First-principles data

Q: What does DFT (PBE) give for Li2AlInI6 in Fm-3m?
A: The enthalpy of formation is -0.64 eV atom⁻¹.

Task: estimate the PET-MAD-S 1.6+D3(BJ) (machine-learned potential) result for Ga4AlP5 in I-4 (remark: without LO-TO splitting).
Answer: maximum zone-center phonon frequency (no LO-TO splitting) 433 1/cm

Q: What does DFT (PBE) give for KLi6BiO6 in R-3m (+1% uniaxial strain parallel to [1-100])?
A: The cell length a is 8.573 Å, the lattice constant c is 7.368 Å, the density ρ is 4.127 g/cm3, the mean distance to the closest neighbouring atom is 2.060 Å, the shortest bond length from O to its first coordination sphere is 1.965 Å and the distance from oxygen to the furthest atom in its first coordination sphere is 2.168 Å.
When unstrained KLi6BiO6 (R-3m) is measured, a = 8.416, c = 7.294 Å (293 K, diffraction).

Task: estimate the WC result for Pt3Hg in Pm-3m.
Answer: computed electronic band gap 0.00 eV

Q: What does SevenNet-0+D3(BJ) (machine-learned potential) give for GeBr4 in P-43m ((001)-plane biaxial strain: +1.5%)?
A: The volume per atom is 38.2 Å3/atom.
Measurements on unstrained GeBr4 (P21/c) find a volume of 34.68 Å³/atom (93 K, diffraction).

Q: What does PBE+D3(BJ) give for PbSnAs2 in R3m?
A: The frequency of the lowest Γ-point optical mode (negative values denote imaginary frequencies) is 29.72 1/cm.

Q: What does DFT (PBEsol) give for GaAl5As6 in Pmm2 (+2% uniaxial strain parallel to [010])?
A: The harmonic average of the effective mass of holes over crystal directions is 0.201 m0, the strain energy Es is 2.886 meV atom⁻¹ and the σ (uniaxial, tension positive) is 2.028 GPa.

Task: estimate the SCAN result for SnGe3 in P63mc (+3% uniaxial strain parallel to [0001]).
Answer: N(E) within ~0.2 eV of EF 0.064 states/eV per atom

Q: What does r2SCAN+rVV10 give for VHfSSe3 in P3m1 (+2% uniaxial strain parallel to [11-20])?
A: The N(E) within ~0.2 eV of EF is 0.236 states/eV per atom, the spin polarization ratio near the Fermi energy is 67.72 % and the maximum local spin moment is 1.424 μB.

Q: What does DFT (PBE) give for HfGeO4 in P-4m2?
A: The density ρ is 7.987 g/cm3, the mean distance to the closest neighbouring atom is 1.958 Å, the cell length a is 3.460 Å, the lattice constant c is 5.473 Å and the average nearest-neighbor distance at the 4-coordinate Ge site is 1.931 Å.

Q: What does DFT (PBEsol) give for Ge3C in P3m1?
A: The elastic stiffness coefficient c13 is 54.48 GPa, the elastic stiffness coefficient c33 is 229.3 GPa, the elastic stiffness coefficient c44 is 50.51 GPa, the Poisson's ratio (Voigt–Reuss–Hill average) is 0.281, the Vickers hardness HV from an empirical formula is 7.317 GPa and the polycrystalline longitudinal sound velocity is 5.318 km s⁻¹.

Task: estimate the DFT (PBE) result for La5CoGe3 in P63/mcm.
Answer: cell length a 9.035 Å and lattice constant c 7.176 Å

Q: What does TPSS give for a two-dimensional crystal of As4Se4BrClI2 (uniaxially strained by +2.25% along a shortest lattice vector) (remark: doubtful: the k-points may have missed a band edge, or a crossing of bands)?
A: The effective mass of electrons is 0.24 m0.

Q: What does rSCAN give for a sheet of CuF2?
A: The ionization energy is 8.00 eV.

Task: estimate the DFT (PBEsol) result for HfTaNb2N4 in P3m1.
Answer: volume per atom 10.7 Å3/atom

Q: What does r2SCAN+D3(BJ) give for SnMoS4 in P-6m2 (remark: doubtful: the gap is so narrow that the bands may be inverted)?
A: The effective mass of electrons is 0.55 m0.

Task: estimate the DFT (PBE) result for RuCoNiAl in F-43m.
Answer: enthalpy of formation -0.17 eV atom⁻¹

Q: What does DFT (PBEsol) give for a two-dimensional crystal of ZrSnSe4?
A: The enthalpy of formation is -0.73 eV atom⁻¹.

Q: What does PBE+U give for Co2InVO6 in Cmcm?
A: The enthalpy of formation is -1.72 eV atom⁻¹.

Q: What does DFT (PBEsol) give for CsKMgS2 in P-4m2?
A: The elastic stiffness coefficient c33 is 52.43 GPa, the elastic stiffness coefficient c44 is 9.01 GPa and the Poisson's ratio (Voigt–Reuss–Hill average) is 0.369.

Task: estimate the PBE+U result for Li5CrF8 in R-3m.
Answer: maximum local spin moment 2.910 μB

Task: estimate the PBE+D3(BJ) result for Mo4SSe5Te2 in P3m1 (+1.6% biaxial strain in the (0001) plane).
Answer: cell length a 3.364 Å, lattice constant c 25.54 Å, density ρ 7.072 g/cm3, mean distance to the closest neighbouring atom 2.550 Å, shortest bond length from Mo to its first coordination sphere 2.431 Å and distance from molybdenum to the furthest atom in its first coordination sphere 2.710 Å

Q: What does DFT (PBEsol) give for HgBe3S2Te2 in P3m1?
A: The enthalpy of formation is -0.45 eV atom⁻¹.

Q: What does r2SCAN+rVV10 give for Li2TaNbO6 in C2/c?
A: The enthalpy of formation is -2.83 eV atom⁻¹.